Computed values

| compound | symmetry | system | method | remark | result | experiment |
|---|---|---|---|---|---|---|
| ordered Hg0.125Zn0.875Te | Pm, no. 6 | - | DFT-r2SCAN | - | mean electron effective mass 0.10 electron masses | - |
| ordered Mg0.75Zn0.25S | Pm-3m, no. 221 | -2.25% biaxial strain in the (001) plane, other dimensions held | RPBE | - | energy relative to the unstrained cell 10.95 meV/atom; mean in-plane stress, positive in tension -4.467 GPa | - |
| H4Mg3O5 | P-3m1, no. 164 | +0.8% uniaxial strain along [1-100] | MACE-MPA-0+D3(BJ) (machine-learned potential) | - | volume 8 Å³ per atom | - |
| ordered In0.2Ga0.8P | R3m, no. 160 | - | SCAN | - | volume 21 Å³ per atom | - |
| In3GaSb2As2 | P3m1 | - | DFT-PBE | - | formation energy -0.2 eV per atom | - |
| O6Sn2TiZr | Amm2, no. 38 | on the lattice of Pb2ZrTiO6 | rSCAN | - | calculated smallest direct gap 1.859 eV | - |
| AlN3Ta2 | P-6, no. 174 | - | MACE-MPA-0 (machine-learned potential) | - | volume 11 Å³ per atom | - |
| Ga5Lu3Ni | P-62m, no. 189 | -1% uniaxial strain along [0001] | DFT-PBE | - | volume 18 Å³ per atom | - |
| O4PaY | I41/amd, no. 141 | - | r2SCAN+D3(BJ) | - | formation energy -4.1 eV per atom | - |
| B-Nb2O5 | C2/c, no. 15 | - | DFT-PBEsol | - | mean electron effective mass 1.21 electron masses | Nb2O5 (phase not stated): electron mass = 3 m_e (density-of-states) |
| PtS2 | P-3m1, no. 164 | - | PBE+D3(BJ) | - | density 8.339 g/cm³; mean distance to the nearest neighbour 2.396 Å; lattice constant a 3.584 Å; lattice constant c 4.639 Å; mean distance from the S site to its 3 nearest neighbours 2.396 Å | density = 7.85 g/cm³ (300 K), a = 3.537 Å (CdI2 type) |
| fcc Nb | - | - | DFT-r2SCAN | - | volume 19 Å³ per atom | Nb (Im-3m): volume = 17.98 Å³/atom (diffraction) |
| ScGaSb2 | P3m1 | - | PET-OMAD-S+D3(BJ) (machine-learned potential) | - | lowest optical phonon at the zone centre (negative if imaginary) -25.30 cm⁻¹ | - |
| MgAg2GeTe4 | I-4 | -2.4% biaxial strain in the (001) plane | DFT-PBEsol | - | lattice constant a 6.150 Å; lattice constant c 12.86 Å; density 5.619 g/cm³; mean distance to the nearest neighbour 2.659 Å; shortest distance from Ge to its first shell of neighbours 2.612 Å; longest distance from Ge to its first shell of neighbours 2.612 Å | - |
| ordered Mg0.25Zn0.75O | P3m1, no. 156 | -1% uniaxial strain along [0001] | DFT-PBEsol | - | volume 12 Å³ per atom | - |
| Cd3SeTe2 | P3m1, no. 156 | -2.4% uniaxial strain along [0001] | bond-order (force field) | - | volume 31 Å³ per atom | - |
| MoSeTe | Amm2, no. 38 | - | HSE06@PBE | - | calculated band gap 1.1 eV | - |
| AlBGaP3 | P3m1, no. 156 | - | DFT (LDA) | - | calculated band gap 0.7 eV | - |
| Ge5C3 | P3m1 | at 4 GPa | DFT-PBEsol | - | density of states within about 0.2 eV of the Fermi level 0.290 states/eV per atom | - |
| CoCr2Ga | Fm-3m, no. 225 | - | PET-OMat-S (machine-learned potential) | - | shear modulus (Hill average) 51.31 GPa; Young's modulus (Hill average) 138.9 GPa; elastic constant C11 176.3 GPa; elastic constant C12 149.4 GPa; elastic constant C44 114.5 GPa; Poisson's ratio (Hill average) 0.354 | - |
| ordered Hf0.625Ti0.375N | C2/m, no. 12 | +1.8% shear strain between [010] and [001] | DFT-PBEsol | - | calculated band gap 0.0 eV | - |
| Cd2CrO4 | Fmmm | - | DFT-r2SCAN | not the ground state; doubtful | density of states within about 0.4 eV of the Fermi level 0.283 states/eV per atom | - |
| Mg6CdZnS8 | Cmmm | - | revPBE+D3 | - | hole mass (harmonic mean over directions) 0.538 m_e | - |
| Ge2SbAsTe5 | P3m1 | -1.5% biaxial strain in the (0001) plane | rev-vdW-DF2 | - | volume 28 Å³ per atom | - |
| Co3CuNi | R3m, no. 160 | +0.8% uniaxial strain along [0001] | DFT-PBE | - | density of states within about 0.2 eV of the Fermi level 0.898 states/eV per atom; spin polarisation near the Fermi level -64.74 %; largest spin moment on one atom 1.623 μB | - |
| marcasite-type RuTe2 | - | +3.6% uniaxial strain along [100] | PET-MAD-S 1.6 (machine-learned potential) | - | energy relative to the unstrained cell 10.85 meV/atom; uniaxial stress, positive in tension 4.131 GPa | - |
| CNbTa | P3m1, no. 156 | P3m1 order with 10% unlike pairs | DFT-r2SCAN | - | density of states within about 0.4 eV of the Fermi level 0.322 states/eV per atom | - |
| HfMgSb2 | R-3m, no. 166 | - | PET-OMAD-S (machine-learned potential) | - | bulk modulus 63 GPa | - |
| GaN7Sc4Y2 | I4mm, no. 107 | on the lattice of Y2Sc4InN7 | DFT-PBEsol | - | mean distance to the nearest neighbour 2.180 Å; mean distance from the Ga site to its 6 nearest neighbours 2.324 Å | - |
| AlGa3O6 | R3 | -1.5% biaxial strain in the (0001) plane | DFT-PBE | without LO-TO splitting | highest zone-center phonon frequency 684 cm⁻¹ | - |
| BiGe2SbTe5 | P3m1, no. 156 | - | rev-vdW-DF2 | - | hole mass (harmonic mean over directions) 0.062 m_e | - |
| S3Sb4SeTe2 | - | 2D slab, +2% uniaxial strain along a shortest lattice vector | PW91 | doubtful | electron affinity 4.7 eV | - |